First-principles data

Experiment gives PbWO4 (I41/a) a volume of 14.81 Å³/atom (290 K, diffraction). According to AFQMC, tetragonal lead tungstate (at the r2SCAN geometry) (remark: in a supercell of 12 atoms, carried to the infinite crystal by the RPA) has a cell volume per atom of 14.9 Å³ per atom.

According to r²SCAN0, monoclinic GdH₂NO₅ (space group P2₁) (remark: in its own antiferromagnetic order) has a net magnetic moment μ of 0.00 Bohr magnetons per atom.

As measured, BaNd2O5Zn (I4/mcm) has a static permittivity of 22.6 (ceramic, microwave frequency). At the r²SCAN level, tetragonal BaNd₂O₅Zn (space group I4/mcm) shows a static dielectric constant ε0 of 24.3.

When CuSiO3·H2O (R-3) is measured, the volume is 9.34 Å³/atom (diffraction). According to revPBE+D3, CuSiO3·H2O (space group R-3) has a cell volume per atom of 10.1 Å³ per atom.

Experiment gives CsF (Fm-3m) a shear modulus of 9.61 GPa (NaCl structure, polycrystal, 298 K, Voigt-Reuss-Hill average of single-crystal constants, from single-crystal elastic constants), a Young's modulus of 25.41 GPa (NaCl structure, polycrystal, 298 K, Voigt-Reuss-Hill average of single-crystal constants, from single-crystal elastic constants), a Poisson's ratio of 0.323 (NaCl structure, polycrystal, 298 K, Voigt-Reuss-Hill average of single-crystal constants, from single-crystal elastic constants), a C11 of 44.06 GPa (NaCl structure) and a C12 of 15.4 GPa (rocksalt). At the r²SCAN0 level, rock-salt CsF (space group Fm-3m) shows an aggregate shear modulus of 11.0 GPa, an aggregate Young's modulus of 29.1 GPa, a ν (polycrystalline) of 0.320, an elastic stiffness c11 of 52.8 GPa, an elastic stiffness c12 of 14.0 GPa and an elastic stiffness c13 of 14.0 GPa.

Measurements on AuNb3 (Pm-3n) find a = 5.211 Å (W3O type (cP8), polycrystal, X-ray diffraction). According to LAK, A15 AuNb₃ has a lattice parameter a of 5.288 Å.

In the lab, GdAlO3 (Pnma) shows a static permittivity of 19.5. At the r²SCAN, with HSE06's ε∞ level, gadolinium aluminate perovskite (space group Pnma) shows a static dielectric constant ε0 of 19.1.

Experimentally, AgGaS2 (I-42d) has a band gap of 2.73 eV. According to PBE0, tetragonal silver gallium sulfide has a computed E_gap of 2.91 eV.

According to B3LYP, CsCl-type IrZr has an Ir spin moment of 0.20 Bohr magnetons.

According to rVV10, tetragonal ZrSiS (zirconium silicon sulfide) (space group P4/nmm) (remark: the same as without the splitting, since it is a metal in rVV10) has a highest zone-center phonon frequency with LO-TO splitting of 334 cm-1.

In experiments on IrS2 (Pnma), the volume is 16.54 Å³/atom (diffraction). According to LAK, IrS2 (space group Pnma) has a cell volume per atom of 17.4 Å³ per atom.

As measured, OsSi (P213) has a volume of 13.22 Å³/atom (diffraction). At the r²SCAN+rVV10 level, FeSi-type osmium monosilicide (space group P2₁3) shows a cell volume per atom of 13.4 Å³ per atom.